When Li2SO4·H2O (P21, #4) is calculated with BEEF-vdW, the theoretical E_g^dir is 5.69 eV.

We ran optB86b-vdW on Re2C (P63/mmc, #194) and found that its G_iso is 271 GPa, its Young's modulus (isotropic average) is 667 GPa, its isotropic Poisson's ratio is 0.231, its stiffness matrix element C11 is 738 GPa, its stiffness matrix element C12 is 231 GPa and its stiffness matrix element C13 is 211 GPa.

When C15 ZrMo2 (Fd-3m) is calculated with PET-OMATPES (a learned potential that was trained on r²SCAN), at its own relaxed structure and not DFT's, the formation energy from the elements is -0.14 eV/atom. When ZrMo2 (Fd-3m) is measured, the formation enthalpy is -17.4 kJ/mol (powder, high-temperature direct synthesis calorimetry).

When double perovskite La2MgTiO6 is calculated with PBE0, the a is 5.540 Å, the unit cell dimension b is 5.588 Å, the unit cell dimension c is 9.600 Å and the β is 125.16 °. In experiments on La2MgTiO6 (P21/c), a = 5.564 Å (powder XRD, on the paper's own axes).

We ran SCAN on Na2Ti2Sb2O (I4/mmm, #139) and found that its formation energy from the elements is -1.22 eV/atom.

We ran PBE0 on Cr (Im-3m, #229) and found that its theoretical E_g^dir is 0.43 eV.

We ran BEEF-vdW on NiPS3 (C2/m, #12) (remark: in its own antiferromagnetic order) and found that its net spin moment is 0.00 μB/atom.

We ran G0W0@r²SCAN on rock-salt PbSe (at the r2SCAN+rVV10 geometry) and found that its theoretical E_g^dir is 0.87 eV. In the lab, it shows a smallest direct gap of 0.29 eV (rocksalt, 300 K).

We ran RPBE on Gd2CuO4 (I4/mmm, #139) and found that its a is 3.947 Å and its unit cell dimension c is 12.119 Å. Experimentally, it has a = 3.89, c = 11.85 Å (tetragonal).

We ran HSE06+D3 on NaLuS2 (R-3m, #166) and found that its a is 3.839 Å and its unit cell dimension c is 19.333 Å. In experiments on it, a = 3.885, c = 19.87 Å (α-NaFeO2 type, X-ray diffraction).

We ran HSE06 on Rb2CuCl4 (Cmce, #64) and found that its spin magnetic moment of Cu is 0.66 μB.

When CsTmCdTe3 (Cmcm, #63) is calculated with GGA-PBEsol, the formation energy from the elements is -1.05 eV/atom.

We ran r²SCAN+D3 on Cs2HfF6 (P-3m1, #164) and found that its highest Γ-point phonon frequency including LO-TO splitting is 584 cm^-1.

We ran HSE06+D3 on CrOCl (Pmmn) and found that its theoretical E_g^dir is 3.56 eV. Measurements on it find a band gap of 2.8 eV.

We ran HSE06+D3 on Ce2O3 (P-3m1) and found that its a is 3.839 Å and its unit cell dimension c is 5.976 Å. Experimentally, it has a = 3.88, c = 6.06 Å (D5_2 type, trigonal).

When K2Te (Fm-3m, #225) (at the r2SCAN+rVV10 geometry) is calculated with mBJ, the theoretical E_g^dir is 4.05 eV.